Computed values

Task: estimate the HSE result for YAlO2S in P4mm.
Answer: calculated min. direct gap 4.669 eV

Task: estimate the GGA-PBEsol result for rhombohedral CsLaO₂ in R3m.
Answer: isotropic shear modulus μ (Hill approximation) 22.71 GPa, Hill-averaged Young's modulus 61.35 GPa, second-order elastic constant C11 151.1 GPa, second-order elastic constant C12 56.74 GPa and second-order elastic constant C13 25.30 GPa

Task: estimate the rev-vdW-DF2 result for Li2ScBiTe4 in P2/m (remark: doubtful).
Answer: electron effective mass 0.36 m_e

Q: What does PET-OMat-S (machine-learned potential) give for orthorhombic Sn₃PbSi₂ in Imm2?
A: The wavenumber of the lowest-lying optical phonon at the Brillouin zone centre (negative if imaginary) is 32.50 1/cm.

Q: What does PET-OMAD-S (machine-learned potential) give for orthorhombic LaZnInGa₂ in Imm2?
A: The wavenumber of the lowest-lying optical phonon at the Brillouin zone centre (negative if imaginary) is 41.77 1/cm.

Q: What does LDA give for hcp cobalt in P6₃/mmc (+1.5% shear strain between [1-100] and [0001]) (remark: without LO-TO splitting)?
A: The highest optical phonon frequency at Γ is 278 1/cm.

Q: What does HSE give for stannite-type CZGSe (on the lattice of Cu2ZnSnSe4)?
A: The calculated min. direct gap is 0.615 eV.
In experiments on unstrained Cu2ZnGeSe4 (I-4), the band gap is 1.38 eV (powder, diffuse reflectance).

Q: What does HSE give for CdAgCl3 in P-31m?
A: The calculated VBM–CBM gap is 3.72 eV.

Q: What does r²SCAN+rVV10 give for CaZn2PBr3 in Pm (remark: doubtful)?
A: The hole effective mass (harmonic mean over directions) is 2.119 m_e.

Task: estimate the BEEF-vdW result for orthorhombic Mo₃Al₅ in Cmmm.
Answer: average DOS within approximately ±0.2 eV of the Fermi level 0.678 states/eV per atom

Task: estimate the rVV10 result for rhombohedral In₂ZrN₂ in R3̄m.
Answer: second-order elastic constant C13 10.92 GPa, second-order elastic constant C33 41.46 GPa, second-order elastic constant C44 6.88 GPa and Voigt-Reuss-Hill Poisson ratio ν_VRH 0.295

Task: estimate the r²SCAN+rVV10 result for tetragonal Zr₂AgGa in P4/mmm.
Answer: heat of formation -0.34 eV atom⁻¹

Q: What does SevenNet-0 (machine-learned potential) give for Zn3Se2Te in Imm2?
A: The heat of formation is -0.63 eV atom⁻¹.

Q: What does MS2 give for tetragonal Sr₂SH₂ in I4/mmm?
A: The electron effective mass is 0.50 m_e.

Task: estimate the MACE-MPA-0 (machine-learned potential) result for Co4Ni4As3P in I4mm.
Answer: heat of formation -0.29 eV atom⁻¹

Q: What does MN12-SX give for hexagonal Au₅Si in P6̄2m?
A: The calculated VBM–CBM gap is 0.00 eV.